Simulation summary

## monoclinic bismuth orthoborate in P21/c, no. 14
HSE06 results
static dielectric constant ε_0: 14.7

## ilmenite-type potassium metaantimonate
r²SCANh results
static dielectric constant ε_0: 6.9

## orthorhombic BaSi6N8 in Imm2, no. 44
r2SCAN results
static dielectric constant ε_0: 10.7

## monoclinic Ca2Hf3O8 in C2/m, no. 12
r²SCAN0 results
static dielectric constant ε_0: 13.1

## tetragonal cadmium silicon phosphide in I-42d, no. 122
HSE06 results
static dielectric constant ε_0: 11.4

## tetragonal SrMg3SiN4 in I41/a, no. 88
r²SCANh results
static dielectric constant ε_0: 16.5

## Gd3Ga5O12 in Ia-3d
r²SCAN, with HSE06's ε∞ results
static dielectric constant ε_0: 12.8
experimental value: static permittivity = 12.08 (garnet, single crystal, 298 K)

## wolframite-type indium vanadate
r2SCAN results
static dielectric constant ε_0: 29.7

## sarcopside iron(II) phosphate in P21/c, no. 14
r²SCAN+U, with HSE06's ε∞ results
static dielectric constant ε_0: 7.2

## beta-gallium(II) sulfide in P63/mmc, no. 194
r²SCAN+rVV10 results
static dielectric constant ε_0: 8.1
experimental value: static permittivity = 8.63 (average over crystal directions)

## rhombohedral Li7NbO6 in R3, no. 146
HSE06 results
static dielectric constant ε_0: 14.2

## cubic MgZn3S4 in P-43m, no. 215
HSEsol results
static dielectric constant ε_0: 7.7